Calculated properties

[PBE+D3(BJ)] S2 Se2 Sn1 Zr1 (Pm), (100) in-plane biaxial strain of +3.6%: calculated band gap = 0.00 eV
[PET-MAD-S 1.6 (machine-learned potential)] TaNb5AsP5 (Cm) (remark: without LO-TO splitting): highest zone-center phonon frequency = 385 cm-1
[GFN1-xTB (tight binding)] ordered AlP0.5As0.5 (R3m), +2% equibiaxial strain in (0001), other strain components zero: energy relative to the unstrained cell = 8.438 meV/atom, mean in-plane stress, positive in tension = 2.983 GPa
[r2SCAN] beta-MoSi2, (0001) in-plane biaxial strain of +3% (remark: without LO-TO splitting): highest zone-center phonon frequency = 417 cm-1; vs experiment: unstrained MoSi2 (I4/mmm): highest zone-centre phonon = 440 cm⁻¹ (Raman scattering)
[PBEsol] ordered Sn0.25Si0.75O2 (P3) (remark: doubtful): hole mass (harmonic mean over directions) = 2.384 m_e
[HSE06@PBE] O1 S3 Zn4 (Cm), (010) in-plane biaxial strain of -1.2%: calculated smallest direct gap = 1.917 eV
[WC] Ni1 O3 Tl1 (R3c) (remark: doubtful: it includes the strain energy of another functional's geometry): formation energy = -0.71 eV/atom
[AM05] Sc2 Se1 Te2, sheet (remark: doubtful): ionization energy = 5.38 eV
[PBEsol] Co3 Ge2 Si1 Ta3 (P-6): density = 12.19 g/cm³, mean distance to the nearest neighbour = 2.425 Å, lattice constant a = 6.197 Å, lattice constant c = 3.657 Å, mean distance from the Ta site to its 15 nearest neighbours = 2.867 Å
[HSE06@PBE] Ga8Te3Se3S2 (Pm): calculated smallest direct gap = 1.141 eV
[MACE-MPA-0 (machine-learned potential)] F4 K2 Pb1 (I4/mmm) (remark: without LO-TO splitting): highest zone-center phonon frequency = 344 cm-1
[PBE] CoPtSi2 (P21), -3% biaxial strain in the (001) plane: longest distance from Pt to its first shell of neighbours = 3.194 Å, strain normal to the (001) plane = 6.493 %
[SevenNet-l3i5+D3(BJ) (machine-learned potential)] wurtzite AlN, uniaxially strained by +1% along [0001]: energy relative to the unstrained cell = 0.996 meV/atom, uniaxial stress, positive in tension = 3.084 GPa
[PBEsol] Hf1 O6 Pb2 Sn1 (I4mm), pressure: 6 GPa: mean electron effective mass = 0.30 m_e
[rev-vdW-DF2] Ge1 Pb3 Te4 (Cm), pressure: 3 GPa: volume = 31.0 Å³/atom
[PBE0] O4 Si1 Zr1 (F-43m): calculated smallest direct gap = 7.163 eV